DFT results

HSE06 hybrid DFT gives TaZr3C2N2 (Cmmm, no. 65) a density of states within about 0.2 eV of the Fermi energy of 0.260 states/eV per atom.

HSE06 hybrid DFT gives LuMo5 (P4/mmm, no. 123) (-1% axial strain in the [100] direction) a wavenumber of the lowest-lying optical phonon at the Brillouin zone centre (negative if imaginary) of 63.03 cm⁻¹.

optPBE-vdW gives rhombohedral beta-CuCNS (+1% axial strain in the [11-20] direction) a calculated Eg^dir of 2.501 eV. Experiment gives CuCNS (rhombohedral beta-CuCNS, R3m) a smallest direct gap of 3.84 eV (film, UV-vis absorption).

r2SCAN meta-GGA predicts that CdHgS2 (R3m, no. 160) has a density ρ of 6.090 g/cm3, an average nearest-neighbour interatomic distance of 2.552 Å, a unit-cell edge length a of 4.178 Å, a unit-cell parameter c of 20.40 Å and a mean S-site bond distance (CN = 4) of 2.556 Å.

GGA-PBEsol predicts that MgRuIrAl (F-43m, no. 216) has an average volume per atom of 13.8 Å^3/atom.

GGA-PBEsol predicts that NbAgCo4 (F-43m, no. 216) has a bulk modulus of 222 GPa.

r2SCAN meta-GGA gives InB2P2Sb (P3m1, no. 156) (cell parameters taken from GaB2P2Sb) a density of states within about 0.2 eV of the Fermi energy of 0.132 states/eV per atom.

HSE06 hybrid DFT gives Zr2NbC2 (C2/c, no. 15) a density of states within about 0.2 eV of the Fermi energy of 0.316 states/eV per atom.